formula  space group  system  method  remark  result  measured
Al8SnO14  C2/m  -  DFT-HSE06  -  calculated least direct gap 4.64 eV  -
Cs2LiAlAs2 (cesium lithium aluminum arsenide)  Pmma, #51  -  optB86b-vdW  -  formation energy -0.56 eV/atom  -
Rb3Mg2ZnAs3 (rubidium magnesium zinc arsenide)  Cmcm, #63  -  HSE06+D3  -  calculated least direct gap 1.37 eV; calculated band gap with spin-orbit coupling 1.28 eV; density 3.80 g/cm³; energy above competing phases 142 meV/atom  -
kotulskite (palladium monotelluride)  P63/mmc, #194  -  DFT-HSE06  -  calculated band gap 0.00 eV  band gap = 0 eV (a metal, no gap)
KMg2InO4 (potassium magnesium indium oxide)  P2/m, #10  -  DFT-HSE06  -  calculated band gap 4.21 eV  -
Cd4Nb3SbO14  R-3m, #166  -  DFT-r2SCAN  -  net magnetic moment 0.00 μB/atom  -
La2Y3Si3C(10-11) surface  P63/mcm, #193  -  DFT-r2SCAN  perhaps lowered by a distortion  surface energy 0.77 J/m2  -
Mn-Zn-Al compound Mn2ZnAl  P4/mmm, #123  -  DFT-r2SCAN  -  net magnetic moment 0.00 μB/atom  -
Mo3Ga2C  P4132  -  DFT-r2SCAN  -  volume 13.3 Å³/atom  -
TmZrGa4  C2/m  -  DFT-r2SCAN  4f levels left out  calculated band gap 0.00 eV  -
Li2ZnGaAlS5  C222  P on S's site  the study of a defect (r²SCAN+rVV10, along one configuration coordinate)  -  defect's Huang-Rhys factor 18.5; room-temperature width of the acceptor's emission band 0.45 eV  -
Ti-Ta-Ir compound Ti2TaIr3  Pmma, #51  -  DFT-r2SCAN  -  formation energy -0.81 eV/atom  -
Rb2BaOTe  P212121, #19  -  HSE06+D3  -  formation energy -1.70 eV/atom  -
AcFeO3 (actinium iron oxide)  Pm-3m, #221  -  DFT-r2SCAN  -  calculated band gap 1.69 eV  -
PbCu12Zn6Ge5S24  P1, #1  -  r²SCANh  -  volume 18.9 Å³/atom  -
SrLa3Al4O12 (strontium lanthanum aluminum oxide)  R-3m, #166  neutral vacant oxygen site (Va_O)  DFT-r2SCAN  -  change of the net moment by a vacancy 0.00 μB  -
NaSc7Hf2N10 (sodium scandium hafnium nitride)  R3m, #160  treated as non-magnetic  DFT-r2SCAN  -  formation energy -2.00 eV/atom  -
GeVO4(112) surface  Cmcm, #63  -  DFT-r2SCAN  -  surface energy 0.65 J/m2  -
MoTe5O18  Pc, #7  -  r²SCAN+rVV10  -  volume 11.4 Å³/atom  -
beryllium selenide (BeSe)  P63/mmc, #194  -  r²SCANh  -  calculated least direct gap 3.52 eV; density 4.95 g/cm³; energy above competing phases 573 meV/atom  BeSe (sphalerite, F-43m): density = 4.315 g/cm³; BeSe (zincblende, F-43m): smallest direct gap = 5.5 eV (direct gap at zone centre)
orthorhombic stannous sulfide  Pnma, #62  -  DFT-HSE06  -  calculated least direct gap 1.66 eV  smallest direct gap = 1.28 eV (orthorhombic puckered-layer (Pmcn), 300 K, polarized reflection/transmission)
Eu3GaO (europium gallium oxide)  I4/mcm, #140  (100) surface  DFT-r2SCAN  -  work function 2.23 eV  -
niobium digermanide (NbGe2)  I4/mmm, #139  -  DFT-r2SCAN  -  density 8.11 g/cm³; energy above competing phases 85 meV/atom; cohesive energy 4.97 eV/atom; states at Fermi level 0.29 per eV per atom  NbGe2 (CrSi2 type, P6222): density = 8.295 g/cm³ (X-ray density)
Sr6Mg2Sb2Te5  R-3m, #166  -  r²SCAN+rVV10  -  volume 34.7 Å³/atom  -